Within PBE, VHfTaC3 [P-3m1] (+1.6% uniaxial strain along [0001]) is found to have a theoretical band gap of 0.00 eV.

Rb2CdHfSe4 [P-6m2] was studied in PBE, where its density of states within about 0.2 eV of the Fermi level equals 0.551 states/eV per atom.

Sc2AlN3 [I4/mmm] (+1.2% biaxial strain in the (110) plane) was studied in PBE, where its volume equals 10.8 Å³/atom.

Within PBE, Sr3CdF8 [Pm-3m] is found to have a lattice constant a of 5.766 Å, a density of 4.567 g/cm³ and a mean distance to the nearest neighbour of 2.458 Å.

nickel was studied in PBE, where its density of states within about 0.2 eV of the Fermi level equals 1.648 states/eV per atom, its mean Fermi velocity equals 2.864 10⁵ m/s, its spin polarisation near the Fermi level equals -78.68 %, its shear modulus (Hill average) equals 96.42 GPa, its Young's modulus (Hill average) equals 249.3 GPa and its elastic constant C11 equals 280.6 GPa. In the lab, it shows a shear modulus of 76 GPa (fcc), a Young's modulus of 210 GPa (fcc) and a C11 of 247 GPa (fcc, 300 K).

In2B4N3P3 [P3m1] was studied in rev-vdW-DF2, where its lattice constant a equals 2.949 Å.

MgAl2S2Se2 [R-3m] was studied in PBE+D3(BJ), where its formation energy equals -1.13 eV/atom.

Within PBE, Li2HgGeO4 [C2221] (-1.5% uniaxial strain along [010]) is found to have a volume of 13.2 Å³/atom.

monoclinic Cr3Se4 (+2% uniaxial strain along [010]) was studied in PBE, where its longest distance from Se to its first shell of neighbours equals 2.670 Å and its mean transverse strain equals -0.568 %.

ordered Sn0.5GeSi1.5N4 [Pm] (+1% uniaxial strain along [010]) was studied in PET-OMat-S (machine-learned potential), where its volume equals 12.2 Å³/atom.

Within r²SCAN, CaCuAlSb2 [P3m1] is found to have a density of states within about 0.2 eV of the Fermi level of 0.065 states/eV per atom.

β-lithium antimonide was studied in HSE06, where its theoretical band gap equals 1.28 eV. In the lab, it shows a band gap of 1.25 eV (β).

2H-tin(IV) sulfide was studied in GW (G0W0@PBE), where its theoretical band gap equals 2.07 eV. In experiments on it, the band gap is 2.21 eV (single crystal, grown by chemical vapor transport).

Nb2W3 [Fmmm] (+3% biaxial strain in the (001) plane) was studied in r²SCAN, where its density of states within about 0.2 eV of the Fermi level equals 0.537 states/eV per atom.

InSbSe2Te [R3m] (+2% biaxial strain in the (0001) plane) was studied in MACE-MPA-0+D3(BJ) (machine-learned potential) (remark: without LO-TO splitting), where its highest zone-center phonon frequency equals 185 cm-1.

Within PBE, cotunnite-type barium iodide (+4.5% biaxial strain in the (001) plane) is found to have a lowest optical phonon at the zone centre (negative if imaginary) of 13.36 cm⁻¹.

ordered Zn0.25Cd0.75O [P-43m] (+0.5% biaxial strain in the (001) plane) was studied in r2SCAN+rVV10, where its energy relative to the unstrained cell equals 0.087 meV/atom and its mean in-plane stress, positive in tension equals 0.196 GPa.

MgCd5Se3Te3 [P3m1] (+1% uniaxial strain along [0001]) was studied in PBEsol, where its mean transverse strain equals -0.301 %.

Within LDA, ordered Mg0.25Cd0.25Zn0.5O [P3m1] is found to have a theoretical band gap of 0.42 eV.

Within PET-OMat-S (machine-learned potential), HfMo2N3 [P-3m1] is found to have a shear modulus (Hill average) of 97.84 GPa, a Young's modulus (Hill average) of 264.0 GPa, an elastic constant C11 of 411.2 GPa, an elastic constant C12 of 212.8 GPa, an elastic constant C13 of 250.2 GPa and an elastic constant C33 of 373.6 GPa.

Ti2Al3C4 [P63/mmc] was studied in PBEsol, where its volume equals 10.6 Å³/atom.

Within PBEsol, In4As3N [P-43m] is found to have a density of 5.918 g/cm³, a mean distance to the nearest neighbour of 2.386 Å, a lattice constant a of 5.808 Å and a mean distance from the N site to its 4 nearest neighbours of 2.248 Å.

SnO [F-43m] was studied in MACE-MPA-0 (machine-learned potential), where its volume equals 20.9 Å³/atom. In the lab, SnO (P4/nmm) shows a volume of 18.13 Å³/atom (296 K, diffraction).

Within PBE, PbSnSTe [C2/m] is found to have a shortest distance from Sn to its first shell of neighbours of 2.905 Å and a longest distance from Sn to its first shell of neighbours of 3.223 Å.

Within PBE, ordered TiSi0.75Ge0.25 [P2/m] is found to have a formation energy of -0.50 eV/atom.

NbMo3 [C2/m] (R-3m order) was studied in PBEsol, where its volume equals 15.8 Å³/atom.

Within PET-OMAD-S (machine-learned potential), TeSeO6 [P6/mmm] is found to have a lowest optical phonon at the zone centre (negative if imaginary) of -201.8 cm⁻¹.

Within r²SCAN, luzonite-type Al0.25Ga0.75As is found to have a volume of 22.8 Å³/atom.

Ag3SBr [R3] (on the lattice of Ag3SI) was studied in rSCAN (remark: doubtful), where its hole mass (harmonic mean over directions) equals 1.843 m_e.

Ba2TiSnO6 [P4/mmm] was studied in PBE, where its shear modulus (Hill average) equals 95.70 GPa, its Young's modulus (Hill average) equals 236.2 GPa, its elastic constant C11 equals 262.4 GPa, its elastic constant C12 equals 89.13 GPa and its elastic constant C13 equals 90.36 GPa.

Within LDA, TaNb3C2N2 [R-3m] is found to have a density of states within about 0.2 eV of the Fermi level of 0.408 states/eV per atom.

anti-Ruddlesden-Popper Ba4Sb2O (+1.5% uniaxial strain along [110]) was studied in r²SCAN, where its energy relative to the unstrained cell equals 1.413 meV/atom and its uniaxial stress, positive in tension equals 0.889 GPa.